First-principles data

Compound; Space group; System; Theory; Volume per atom [Å³ per atom]; lab value
tetragonal PbSiGe₂; #115; -; r2SCAN+rVV10; 26; -
rhombohedral SnGeSe₂; #166; -; MACE-MPA-0 (machine-learned potential); 25; -
tetragonal Sn₂CGe; #115; -; PBEsol; 22; -
Cd2SeTe; P-4m2; -; LDA; 30; -
Ni4SiGe3; Pm; +2% uniaxial strain along [001]; PBEsol; 13; -
rhombohedral MnS; #166; -; PBEsol; 16; MnS (F-43m): volume 21.95 Å³/atom (diffraction)
GeSi2; I-4m2; +1% uniaxial strain along [001]; Tersoff (force field); 21; -
trigonal SnSeS; #156; -; vdW-DF2; 29; -
monoclinic Hf₂ZrTiO₈; #8; -2% biaxial strain in the (010) plane; PBEsol; 13; -
B2 CaCd; Pm-3m; -; PBE; 28; -
monoclinic HfNbN₂; #12; R-3m order; PBEsol; 11; -
C15 CaPd₂; -; at 1.5 GPa; MACE-MPA-0 (machine-learned potential); 19; -
TiSnS4; Imma; -; LDA; 20; -
tetragonal HfAlC₂; #123; -; PBEsol; 11; -
tetragonal Ba₂TiPbO₆; #123; at 8 GPa; PET-OMat-S (machine-learned potential); 14; -
cubic GeTe; #225; -; r2SCAN; 26; volume 27.16 Å³/atom (diffraction)